Calculated properties

A nanosheet of monoclinic Ga2TeSe (Cm, #8) (number of layers: 1) was studied in GLLB-SC, where its calculated smallest direct gap equals 2.433 eV. As measured, GaTe0.5Se0.5 (alloy, monoclinic, C2/m) has a band gap of 1.8 eV (nanostructure, photoluminescence).
Within GGA-PBE, monoclinic SnGe4Te5 (Cm, #8) (remark: doubtful: it includes the strain energy of another functional's geometry) is found to have an E_f of -0.1 eV atom⁻¹.
α-quartz SiO2 (P3221) was studied in MACE-MPA-0+D3(BJ) (machine-learned potential), where its E_f equals -3.0 eV atom⁻¹. In the lab, SiO2 (P3221) shows a formation enthalpy of -911 kJ/mol (α quartz, 298.15 K).
A neutral As antisite on the Ga site (As_Ga) (site 2 of 2) in monoclinic Ga2Al3As5 (gallium aluminum arsenide) (Cm, #8) (30-atom host supercell, chemical potentials taken from the elemental phases) was studied in GGA-PBEsol, where its formation enthalpy equals 2.0 eV.
Within EAM (force field), Fe2Ni3 (C2/m) is found to have a mean atomic volume of 11 Å3/atom.
the monoclinic Ti2GeSi3(100) surface (C2, #5) (8.5-Å-thick slab) was studied in GGA-PBEsol (remark: doubtful: it includes the strain energy of another functional's geometry), where its γ_surf equals 1.9 J/m2.
The (010) surface of monoclinic TaNbO5 (tantalum niobium oxide) (Cm, #8) (3.8-Å-thick slab) was studied in AM05, where its calculated bandgap equals 2.6 eV.
Within MEAM (force field), the (010) surface of Fe5Co (Cmmm) (6.0 Å film) is found to have a γ_surf of 2.3 J/m2.
Within GGA-PBE, ReWMoO9 (P2/m) is found to have an electronic DOS in a window of about ±0.4 eV centered on the Fermi energy of 0.136 states/eV per atom.
orthorhombic ZrPtS4 (zirconium platinum sulfide) (Imma, #74) was studied in GGA-PBE (remark: doubtful), where its average high-frequency dielectric constant equals 10.92.
Within rev-vdW-DF2, a nanosheet of hexagonal boron monoarsenide (P63/mmc, #194) (2L) is found to have a cleavage energy of 0.3 J/m2.
Within PBE+D3(BJ), trigonal MoSSe (P-3m1, #164) (remark: doubtful: the gap is so narrow that the bands may be crossed or inverted) is found to have a calculated smallest direct gap of 1.050 eV.
Within PET-OMat-S+D3(BJ) (machine-learned potential), monoclinic W2MoS5Se (Cm, #8) (remark: without LO-TO splitting) is found to have a top zone-centre optical mode of 433 cm-1.
The (010) surface of orthorhombic CoNiSi2 (cobalt nickel silicide) (Pmn21, #31) (5.2-Å-thick slab) was studied in GGA-PBEsol, where its electronic DOS in a window of about ±0.2 eV centered on the Fermi energy equals 0.972 states/eV per atom.
the rhombohedral yttrium sesquioxide(0001) surface (R-3c, #167) (7.6-Å-thick slab) was studied in GGA-PBE, where its calculated smallest direct gap equals 2.815 eV. Measurements on bulk Y2O3 (cubic, Ia-3) find a band gap of 5.6 eV.
Within GGA-PBE, Ti2IrCo2Al (Amm2) is found to have a calculated bandgap of 0.0 eV.
Within r²SCAN+D3(BJ), N substituting for O (site 8 of 8) in VS2O8 (R3) (1 in 24) is found to have a total spin moment per cell of 2 μ_B and a largest local spin magnetic moment μ_spin of 0.829 μ_B.
A W-on-In substitution (W_In) in rhombohedral InAlO3 (indium aluminum oxide) (R32, #155) (substituted fraction x = 1/8) was studied in GGA-PBE, where its substitution energy E_sub equals 1.8 eV.
the orthorhombic intermetallic Fe3CoPtNi(010) surface (Amm2, #38) (7.4-Å-thick slab) was studied in EAM (force field), where its γ_surf equals 2.1 J/m2.
Within MACE-MPA-0 (machine-learned potential), a Br-on-Te substitution (Br_Te) (site 5 of 5) in monoclinic Cd4ZnTe5 (cadmium zinc telluride) (Cm, #8) (substituted fraction x = 1/15) is found to have a substitution energy E_sub of -0.1 eV.
Within GGA-PBEsol, the cubic manganous sulfide(001) surface (Fm-3m, #225) (14.9-Å-thick slab) (remark: not the ground state) is found to have a magnetic moment of 2.1 μB per atom.
the orthorhombic BaSrF2Cl2(110) surface (Imma, #74) (6.5-Å-thick slab) was studied in revTPSS, where its CBM depth below vacuum equals 1.2 eV.
Within GGA-PBE, orthorhombic PtPdGe2 (platinum palladium germanide) (Pmn21, #31) is found to have an E_f of -0.5 eV atom⁻¹.
A P-on-O substitution (P_O) in a sheet of caustic soda (25% P doping) was studied in GGA-PBEsol, where its calculated largest gap near E_F equals 1.680 eV and its calculated highest occupied to lowest unoccupied eigenvalue gap equals 0.000 eV.